{"formula": "hexagonal ZrNiSn intermetallic", "sg": "P63mc", "xc": "DFT-HSE06", "volume per atom [Å³/atom]": 18.3, "measured": "ZrNiSn (F-43m): volume = 18.91 Å³/atom (diffraction)"}
{"formula": "AgTlGeH6", "sg": "P312", "xc": "DFT-r2SCAN", "volume per atom [Å³/atom]": 12.7}
{"formula": "cubic AuIn2 intermetallic", "sg": "Fm-3m", "case": "-0.5% biaxial strain in the (110) plane", "xc": "MACE-MPA-0 (machine-learned potential)", "volume per atom [Å³/atom]": 24.9, "measured": "unstrained AuIn2 (Fm-3m): volume = 22.91 Å³/atom (diffraction)"}
{"formula": "orthorhombic MgSc2In intermetallic", "sg": "Pmmm", "xc": "MS2", "volume per atom [Å³/atom]": 22.4}
{"formula": "Bi2Se2Te", "sg": "Immm", "xc": "PET-OMAD-S+D3(BJ) (machine-learned potential)", "remark": "doubtful: it relaxed to a cell whose proportions differ from the given one's by over 8%", "volume per atom [Å³/atom]": 29.5, "measured": "Bi2Se2Te (R-3m): volume = 29.43 Å³/atom (diffraction)"}
{"formula": "tetragonal Li1 Mg2 N1 S1", "sg": "P4/mmm", "xc": "DFT-r2SCAN", "volume per atom [Å³/atom]": 13.3}
{"formula": "monoclinic Ca6S5 (calcium sulfide)", "sg": "C2/m", "xc": "DFT (LDA)", "volume per atom [Å³/atom]": 23.7}
{"formula": "tetragonal TiZn2Ge (titanium zinc germanide)", "sg": "P4/mmm", "xc": "SCAN+rVV10", "volume per atom [Å³/atom]": 14.4}
{"formula": "tetragonal As4 B3 Sc1", "sg": "P-4m2", "xc": "PET-MAD-S 1.6 (machine-learned potential)", "volume per atom [Å³/atom]": 16.3}
{"formula": "Sr2ZnO3", "sg": "Immm", "xc": "SevenNet-l3i5 (machine-learned potential)", "volume per atom [Å³/atom]": 15.3}
{"formula": "cubic HfAuCu4 intermetallic", "sg": "F-43m", "xc": "DFT-PBEsol", "volume per atom [Å³/atom]": 13.4}
{"formula": "orthorhombic ordered Sn0.125Si0.875", "sg": "Pmm2", "xc": "DFT (LDA)", "volume per atom [Å³/atom]": 21.2}
{"formula": "hexagonal As1 Ca2 Cu2 Sb1", "sg": "P-6m2", "case": "+1.2% biaxial strain in the (10-10) plane", "xc": "DFT-PBEsol", "volume per atom [Å³/atom]": 21.3}
{"formula": "rock-salt HgS", "xc": "DFT (LDA)", "volume per atom [Å³/atom]": 19.9, "measured": "HgS (F-43m): volume = 25.05 Å³/atom (diffraction)"}
{"formula": "hexagonal BaSb (barium antimonide)", "sg": "P-6m2", "xc": "DFT-PBEsol", "volume per atom [Å³/atom]": 41.7}
{"formula": "hexagonal LiBeAs (lithium beryllium arsenide)", "sg": "P63mc", "xc": "DFT-PBEsol", "volume per atom [Å³/atom]": 13.2, "measured": "LiBeAs (P4/nmm): volume = 14.57 Å³/atom (diffraction)"}
{"formula": "tetragonal WZnAl2 intermetallic", "sg": "I-4m2", "case": "+1% biaxial strain in the (001) plane", "xc": "SOGGA", "volume per atom [Å³/atom]": 14.6}
{"formula": "tetragonal Ge1 N8 Sc6 Zn1", "sg": "P-42m", "xc": "vdW-DF2", "volume per atom [Å³/atom]": 14.6}
{"formula": "monoclinic Ba4PtP (barium platinum phosphide)", "sg": "P2/m", "case": "-0.5% biaxial strain in the (010) plane", "xc": "MACE-MPA-0 (machine-learned potential)", "volume per atom [Å³/atom]": 48.5}
{"formula": "tetragonal Co4Al3Ge (cobalt aluminum germanide)", "sg": "P4/mmm", "xc": "DFT-HSE06", "remark": "doubtful", "volume per atom [Å³/atom]": 11.5}
{"formula": "trigonal Re1 S3 Te1 W1", "sg": "P3m1", "xc": "HSE06+D3(BJ)", "volume per atom [Å³/atom]": 17.8}
{"formula": "tetragonal Al2HfZn3 intermetallic", "sg": "P4/mmm", "xc": "DFT-PBEsol", "volume per atom [Å³/atom]": 15.8}
{"formula": "tetragonal LaNiSi (lanthanum nickel silicide)", "sg": "I41md", "xc": "WC", "volume per atom [Å³/atom]": 19.8}
{"formula": "cubic V", "sg": "Im-3m", "case": "started as R-3m", "xc": "GAM", "volume per atom [Å³/atom]": 13.6, "measured": "volume = 13.85 Å³/atom (diffraction)"}
{"formula": "tetragonal C1 Ge2 Si5", "sg": "I-4", "xc": "DFT-PBEsol", "volume per atom [Å³/atom]": 17.5}
{"formula": "Sr2PtPd3", "sg": "R-3m", "case": "+0.8% biaxial strain in the (10-10) plane", "xc": "DFT-r2SCAN", "volume per atom [Å³/atom]": 20.3}
{"formula": "K4CdBi2", "sg": "R-3m", "xc": "DFT (LDA)", "volume per atom [Å³/atom]": 42.8}
{"formula": "monoclinic PtAu3 intermetallic", "sg": "C2/m", "case": "-2.4% biaxial strain in the (001) plane", "xc": "EAM (force field)", "volume per atom [Å³/atom]": 17.2}
{"formula": "CrSi2-type TaGe2", "case": "at 10 GPa", "xc": "PET-OMAD-S (machine-learned potential)", "volume per atom [Å³/atom]": 14.9, "measured": "TaGe2 (P6222) at ambient pressure: volume = 15.79 Å³/atom (diffraction)"}
{"formula": "hexagonal MoAs (molybdenum arsenide)", "sg": "P-6m2", "xc": "r²SCAN+rVV10", "volume per atom [Å³/atom]": 16.1}
{"formula": "Mg2Cd3Te5", "sg": "R-3m", "xc": "DFT-PBEsol", "volume per atom [Å³/atom]": 26.6}
{"formula": "tetragonal Ca2Sb (calcium antimonide)", "sg": "P4/nmm", "xc": "DFT-PBEsol", "volume per atom [Å³/atom]": 30.3, "measured": "Ca2Sb (I4mm): volume = 30.04 Å³/atom (diffraction)"}